Simulation summary

[HSE06+D3(BJ)] monoclinic ordered AgCl0.25I0.75 in Cm, at 0.5 GPa: calculated lowest direct band-gap energy E_dir = 2.354 eV
[LDA] WSeTe, sheet: calculated lowest direct band-gap energy E_dir = 1.516 eV
[GW (G0W0@PBEsol)] rhombohedral ordered Mg0.5Zn0.5O in R-3m: calculated lowest direct band-gap energy E_dir = 4.963 eV; vs experiment: Mg0.5Zn0.5O (alloy, P63mc): band gap = 4.5 eV (film)
[PBEsol] tetragonal Rb2MgF4 in I4/mmm, on the lattice of K2MgF4: calculated lowest direct band-gap energy E_dir = 7.145 eV
[HSE06@PBE] tetragonal SrCaHf2O6 in P4/mmm: calculated lowest direct band-gap energy E_dir = 5.889 eV
[SCAN] TiGeO4 in Cmmm, on the lattice of SnGeO4: calculated lowest direct band-gap energy E_dir = 1.346 eV
[PBE] orthorhombic ordered Si0.5Ge0.5 in Ama2, +1.5% shear strain between [001] and [010]: calculated lowest direct band-gap energy E_dir = 0.374 eV
[HSE06] tetragonal NaMgSb in P4/nmm: calculated lowest direct band-gap energy E_dir = 1.746 eV
[GW (G0W0@LDA)] hexagonal KSr2AsBr2 in P-6m2, on the lattice of KSr2AsI2: calculated lowest direct band-gap energy E_dir = 0.816 eV
[PBEsol0] trigonal TiAsCl in P3m1, -1% biaxial strain in the (0001) plane: calculated lowest direct band-gap energy E_dir = 2.115 eV
[HSE06@PBE] CdZnSSe in Cm, -3% biaxial strain in the (010) plane: calculated lowest direct band-gap energy E_dir = 2.073 eV; vs experiment: Cd0.5Zn0.5S0.5Se0.5 (wurtzite, P63mc): band gap = 2.45 eV (film, 300 K, optical transmission)
[PBE+D3] monoclinic Mg2GeSiN4 in Pc, at 10 GPa: calculated lowest direct band-gap energy E_dir = 3.975 eV